At the r2SCANh level, ordered In0.5Al0.5P (P-4m2) (+3% biaxial strain in (100), no Poisson relaxation) shows a calculated smallest direct gap of 2.014 eV. Measurements on In0.5Al0.5P (zincblende random alloy, F-43m) find a smallest direct gap of 2.6 eV (film, low-temperature optical absorption). According to HSE, Ba2Rh2Zn (R-3m) has an energy of formation of -0.4 eV/atom. According to PET-OMAD-S (machine-learned potential), MgTe (Fm-3m) has a Poisson's ratio (Hill average) of 0.255, a longitudinal speed of sound in a polycrystal of 4.372 km/s, a transverse speed of sound in a polycrystal of 2.509 km/s and an elastic Debye temperature of 281.0 K. At the WC level, ordered Sn0.25Ge0.75 (P-4m2) shows a volume of 26 Å³/atom. According to HSE, Ba2LaNbO6 (C2/m) (ε_[100] = +1%, uniaxial) has a lowest optical phonon at the zone centre (negative if imaginary) of 42.29 cm⁻¹. According to SOGGA, AgMg2Ga (R3m) has a volume of 18 Å³/atom. According to HSE, La6MnZnN2 (I4/mmm) (+2.4% biaxial strain in (110), no Poisson relaxation) has a density of states within about 0.2 eV of the Fermi level of 0.559 states/eV per atom, a spin polarisation near the Fermi level of -32.67 % and a largest spin moment on one atom of 4.906 μB. According to DFT-LDA, D03 Cu3Al (ε_[111] = -1.5%, uniaxial) has a calculated band gap of 0.0 eV.